Computed values

GeSiO4 (space group C2221), Li_i^×, 24-atom cell, from the pure elements | r²SCAN | formation energy 0.03 eV
CsCl-type MnHg, V_Hg^×, 32-atom cell | GGA-PBE | density of states within about 0.4 eV of the Fermi level 0.636 states/eV per atom | net spin moment of the cell 0.001 μB | largest spin moment on one atom 3.937 μB
RuZnB4 (space group Pmm2) | PET-OMat-S (machine-learned potential) (remark: without LO-TO splitting) | highest zone-center phonon frequency 771 cm-1
(010) PdCuSn2 surface (space group Pnnm), 7.0 Å film | GGA-PBE | work function 4.06 eV
anti-CdCl2-type diyttrium carbide | GGA-PBE | volume 22.9 Å³/atom; vs experimental value: volume = 22.71 Å³/atom (diffraction)
ZrTaN2 (space group P-6m2) | PET-OMAD-S (machine-learned potential) | volume 11.0 Å³/atom
(010) germanium diselenide surface (space group Fdd2), 10.1 Å film | r²SCAN | electron affinity 4.76 eV
(11-20) InAlSbAs surface (space group P3m1), 15.3 Å film | PBEsol0 | computed band gap 1.71 eV